Calculated properties

- Si2CN4 (Aea2): DFT (LDA) (remark: doubtful: it includes the strain energy of another functional's geometry) formation energy -1.02 eV/atom
- Cu3Au4Ni (Pmmm, #47): DFT-PBEsol formation energy -0.02 eV/atom
- CdPb2SeO6 (Fm-3m, #225): BEEF-vdW formation energy -0.88 eV/atom
- W5Ta4Cu (P4/mmm, #123): WC (remark: doubtful: it includes the strain energy of another functional's geometry) formation energy 0.04 eV/atom
- Al5Cu2Co2Pt (C2/m, #12): DFT (r2SCAN) formation energy -0.47 eV/atom
- TiPt2S2Se4 (P3m1): r2SCAN+D3(BJ) formation energy -0.77 eV/atom
- Cd8SeTe7 (Fmm2): DFT-PBEsol formation energy -0.39 eV/atom
- Co8W3Nb (P-4m2, #115): DFT-PBEsol formation energy -0.07 eV/atom
- GaMo3C2 (P6_3/mmc, #194): SOGGA formation energy -0.11 eV/atom
- Sn2ZnHgSb4 (Ama2, #40): MACE-MPA-0 (machine-learned potential) formation energy 0.01 eV/atom
- Ti2Co2Ag (P4/mbm): PET-OMat-S (machine-learned potential) formation energy -0.23 eV/atom
- Hg2MgTe3 (P-3m1, #164): DFT-PBEsol formation energy -0.27 eV/atom
- SnHfZrSe6 (P3m1, #156): rev-vdW-DF2 formation energy -1.01 eV/atom
- Hg2ZnSSe2 (P3m1, #156): MS-PBEl formation energy -0.06 eV/atom
- Ga8Pt6Si (R-3, #148): r2SCAN+rVV10 formation energy -0.61 eV/atom
- Ga2Cu2SiGeSe8 (C2, #5): SevenNet-0+D3(BJ) (machine-learned potential) formation energy -0.41 eV/atom
- SrNi2Pb2 (I4/mmm): RPA@r2SCAN formation energy -0.15 eV/atom
- LiNaBi2Te4 (Imma), Imma order with 62% unlike pairs: DFT-PBEsol formation energy -0.45 eV/atom
- B5N3PAs (Imm2): DFT (r2SCAN) formation energy -0.37 eV/atom
- FeLu3O6 (Cmc2_1, #36): LAK (remark: doubtful: it includes the strain energy of another functional's geometry) formation energy -3.38 eV/atom
- ZrTiCN (R3m, #160): hybrid DFT (HSE06) (remark: doubtful: it includes the strain energy of another functional's geometry) formation energy -1.44 eV/atom
- Cd2Pt3Fe (P4/mmm, #123): DFT (LDA) (remark: doubtful: it includes the strain energy of another functional's geometry) formation energy -0.22 eV/atom
- Cu6Ni (C2/m, #12): MACE-MPA-0 (machine-learned potential) formation energy 0.00 eV/atom
- BiCd2PO6 (Cmc2_1, #36): DFT-PBEsol formation energy -1.69 eV/atom
- In7Pd3 (Im-3m, #229): DFT (r2SCAN) formation energy -0.45 eV/atom [experimental value: formation enthalpy = -430 kJ/mol, or -0.446 eV per atom (at 300 K, by direct drop calorimetry)]
- Cu4PtCo2 (Imm2, #44): BEEF-vdW (remark: doubtful: it includes the strain energy of another functional's geometry) formation energy 0.11 eV/atom
- Ru3Cr (Imm2, #44): PET-OMat-S (machine-learned potential) formation energy 0.02 eV/atom
- Ni3Pt4Ru (I4/mmm, #139): DFT-PBEsol formation energy -0.03 eV/atom
- MnCu2Pt2 (R-3m, #166): DFT-PBEsol (remark: not the ground state) formation energy 0.07 eV/atom
- mercury(I) sulfate (Hg2SO4) (P2/c, #13): DFT (r2SCAN) (remark: doubtful: it includes the strain energy of another functional's geometry) formation energy -1.08 eV/atom [experimental value: formation enthalpy = -743.1 kJ/mol (monoclinic, 298 K)]
- B3AlP3As (Pmm2): PET-MAD-S 1.6 (machine-learned potential) formation energy -0.30 eV/atom
- Co2MnB4 (Immm, #71): DFT-PBEsol formation energy -0.41 eV/atom